First-principles data

Zn2TiO4 [Imma] by PBE -> crystallographic density D_x 5.15 g cm⁻³, energy relative to competing phases 49 meV/atom, atomisation energy per atom 4.93 eV/atom; vs expt.: Zn2TiO4 (spinel, Fd-3m): density = 5.12 g/cm³
Sc2SeS2 [Immm] by diffusion Monte Carlo on cohesion (with LDA's fixed nodes, against r2SCAN+rVV10) -> DMC correction to E_coh -0.34 eV/atom
GdOF [C2/m] by r2SCAN -> ΔE_f -3.9 eV/atom; vs expt.: GdOF (R-3m): formation enthalpy = -4.148 eV/atom (powder, 298 K, oxide melt drop solution calorimetry)
S4I [P21/m] by r2SCAN+D4 -> volume per atom 31 Å3/atom
LiCu5Si2 [Pmm2] by r2SCAN -> ΔE_f -0.1 eV/atom
Ta4CAs2N [P-3m1] by r2SCAN -> net magnetization 0.0 μ_B/atom
tetragonal PbTiO3 by r2SCANh -> calculated energy gap 2.9 eV
KCaF3 [R3c] by PBE0 -> volume per atom 17 Å3/atom
NbFe6Ga6 [P6/mmm] by r2SCAN -> volume per atom 14 Å3/atom
Mg2Cu2AsP [P21/m] by HSE06 -> calculated E_g^dir 1.02 eV
Mn3Fe2O4F4 [R3m] by r2SCAN+U -> crystallographic density D_x 4.20 g cm⁻³, energy relative to competing phases 98 meV/atom
FeVF6 [Fm-3m] by r2SCAN+U -> net magnetization 0.4 μ_B/atom
LiTiRuO4 [Imm2] by HSE06 -> calculated E_g^dir 1.97 eV
VSbO4 [I41md] by PBE -> maximum atomic magnetic moment μ_max 1.35 Bohr magnetons, saturation magnetic polarisation J_s 0.00 T, absolute DOS spin polarization at E_F 0.0 %, magnetic energy difference ΔE = E_other − E_FM (lowest-energy other order) -6 meV per magnetic atom
Na5ScO2F4 [P-3m1], compare: mixture by RPBE -> V_0 (RPBE) 13.17 Å3/atom, energy of formation E_f at the RPBE level -2.640 eV/atom
SbOBr [P4/nmm] by r2SCAN+D4 -> volume per atom 20 Å3/atom
Zn2SiTe4 [I-42m] by r2SCAN+rVV10 -> ΔE_f -0.3 eV/atom
KNbO2 [P63/mmc] by HSE06 -> calculated energy gap 1.8 eV
SrNi2Si [Pmmn], double counting: fixed, kelvin: 600 by PBEsol+DMFT at 600 K with a fixed double counting -> relative DMFT spectral weight of the magnetic ions at the poorer gap edge (taken as 0 for no gap or a gap set by a wide band) 0.0 %
La7Os4C9 [C2/m] by r2SCAN -> ΔE_f -0.4 eV/atom
K2LaNbO5 [P4/nmm] by r2SCAN -> crystallographic density D_x 4.18 g cm⁻³, energy relative to competing phases 18 meV/atom, atomisation energy per atom 5.79 eV/atom
K2RuSbO6 [P23] by r2SCAN -> calculated energy gap 1.1 eV
PH4Cl3 [Cmc21] by r2SCAN+D4 -> ΔE_f -0.5 eV/atom
Ca2Y2Sb2O [I4/mmm] by r2SCAN+rVV10 -> net magnetization 0.0 μ_B/atom